{"formula": "α-germanium(II) sulfide", "case": "ultrathin sheet, 1 layer", "xc": "LDA", "calculated band gap [eV]": 1.57, "measured": "GeS (Pnma): band gap 1.6 eV (nanostructure, 60 layers, absorption edge)"}
{"formula": "W2MoS5Te", "sg": "Cm", "case": "neutral sulfur vacancy (V_S) (site 1 of 5), 27-atom cell", "xc": "r²SCAN+D3(BJ)", "mean radial shift ⟨Δr⟩ of the defect's first neighbours (negative if inward) [Å]": -0.021, "maximum host-atom displacement [Å]": 0.082}
{"formula": "2H-MoTe2", "sg": "P63/mmc", "case": "neutral Mo vacancy, 24-atom cell, Te-rich", "xc": "MS2", "remark": "doubtful: it includes the strain energy of another functional's geometry", "formation energy E_f [eV]": 2.38}
{"formula": "Na2Li4CdCl8", "sg": "I4/mmm", "xc": "PBE", "elastic-constant Debye temperature T_D [K]": 267.6}
{"formula": "MgZn3O4", "sg": "Cm", "xc": "PBE0@PBE", "calculated band gap [eV]": 3.88, "measured": "Mg0.25Zn0.75O (alloy, wurtzite, P63mc): band gap 3.8 eV (film, 300 K, optical absorption)"}
{"formula": "polar orthorhombic zirconium oxide (1 0 0)", "case": "10.5 Å film", "xc": "rigid-ion Morse (force field)", "surface formation energy [J m⁻²]": 2.40, "measured": "ZrO2 (phase not stated): mean surface energy 0.6 J/m²"}
{"formula": "TiCrC2 (11-20)", "sg": "R-3m", "case": "8.8 Å film", "xc": "LDA", "remark": "doubtful", "density of states within about 0.2 eV of the Fermi energy [states/eV per atom]": 0.472}
{"formula": "Hf2Ti3NbN6", "sg": "C2/m", "case": "carbon atom occupying a nitrogen lattice site (C_N) (next to 3 Hf and 3 Ti), 16.7% C", "xc": "r2SCAN", "density of states within about 0.4 eV of the Fermi energy [states/eV per atom]": 0.360}
{"formula": "Pb3ZrTi2O9", "sg": "Cmm2", "case": "tantalum atom occupying a titanium lattice site (Ta_Ti), 1 in 4", "xc": "r2SCAN", "substitution energy [eV]": 1.34}
{"formula": "Ti2V2CN", "sg": "C2/m", "xc": "PBEsol", "a-axis length [Å]": 9.033, "b [Å]": 6.795, "unit cell dimension c [Å]": 5.947, "volumetric mass density [g/cc]": 5.399, "mean NN distance [Å]": 2.007, "angle between the a and c axes of the conventional cell [°]": 131.1}
{"formula": "Hf3TiO8", "sg": "C222", "case": "neutral O vacancy (site 1 of 3), 36-atom cell, from the pure elements", "xc": "WC", "remark": "doubtful: it includes the strain energy of another functional's geometry", "formation energy E_f [eV]": 6.55}
{"formula": "SiGe7", "sg": "P-43m", "case": "neutral interstitial hydrogen atom (H_i), 64-atom cell, Ge-rich", "xc": "MACE-MPA-0 (machine-learned potential)", "formation energy E_f [eV]": 1.04}
{"formula": "fluorite-type strontium difluoride (3 1 1)", "case": "5.3 Å film", "xc": "LDA", "ionization potential (IP) [eV]": 6.50, "measured": "SrF2 (Fm-3m): ionisation energy 10.96 eV (printed as work function, counted from valence band top)"}
{"formula": "A15 V3Al", "case": "lead atom occupying an aluminum lattice site (Pb_Al), 1 in 8", "xc": "r²SCAN+rVV10", "total spin moment m_s of the cell [Bohr magnetons]": 12.58, "highest spin moment of any atom [Bohr magnetons]": 0.587}
{"formula": "BaSrTiSnO6", "sg": "F-43m", "xc": "r2SCAN", "remark": "doubtful", "electron effective mass m* [m₀]": 3.20}
{"formula": "cotunnite (PbCl2)", "sg": "Pnma", "case": "(010) surface, 9.0 Å film", "xc": "WC", "remark": "doubtful: it includes the strain energy of another functional's geometry", "surface formation energy [J m⁻²]": 0.18}
{"formula": "GeSe (germanium(II) selenide)", "case": "tellurium atom occupying a selenium lattice site (Te_Se) in a sheet, 1 in 18", "xc": "HSE06", "calculated largest gap near E_F [eV]": 1.607, "calculated energy gap between occupied and unoccupied states [eV]": 1.607}
{"formula": "Zn6GaAl3O12", "sg": "Cm", "xc": "PBE", "a-axis length [Å]": 28.05, "b [Å]": 3.164, "unit cell dimension c [Å]": 5.480, "volumetric mass density [g/cc]": 5.029, "mean NN distance [Å]": 1.949, "angle between the a and c axes of the conventional cell [°]": 93.73}
{"formula": "rutile GeO2", "sg": "P42/mnm", "xc": "PBEsol", "calculated largest gap near E_F [eV]": 1.889, "calculated energy gap between occupied and unoccupied states [eV]": 1.889, "measured": "band gap 4.68 eV (rutile, 10 K, optical absorption)"}
{"formula": "tetragonal perovskite PbVO3", "case": "neutral oxygen vacancy (Vac_O) (2-fold site), 30-atom cell", "xc": "r2SCAN", "density of states within about 0.4 eV of the Fermi energy [states/eV per atom]": 0.207, "spin polarization ratio near the Fermi energy [%]": 89.00, "total spin moment m_s of the cell [Bohr magnetons]": 6, "highest spin moment of any atom [Bohr magnetons]": 0.848}
{"formula": "IrCo3Ru2 (10-10)", "sg": "P-3m1", "case": "9.1 Å film", "xc": "PET-OMat-S (machine-learned potential)", "surface formation energy [J m⁻²]": 2.39}
{"formula": "Mg2WB6", "sg": "P6/mmm", "case": "lead atom occupying a magnesium lattice site (Pb_Mg), 1 in 8", "xc": "PBEsol", "a-axis length [Å]": 3.029, "unit cell dimension c [Å]": 10.75, "⟨d⟩ from the doped site to its 12 NNs [Å]": 2.654, "relative change in volume per atom [%]": 3.696}
{"formula": "Fe2PtNi (1 1 0)", "sg": "Pmmm", "case": "8.6 Å film", "xc": "EAM (force field)", "surface formation energy [J m⁻²]": 2.13}
{"formula": "InGaPSb", "sg": "R3m", "case": "(11-20) surface, 4.2 Å film", "xc": "HSE06+D3(BJ)", "ionization potential (IP) [eV]": 5.49}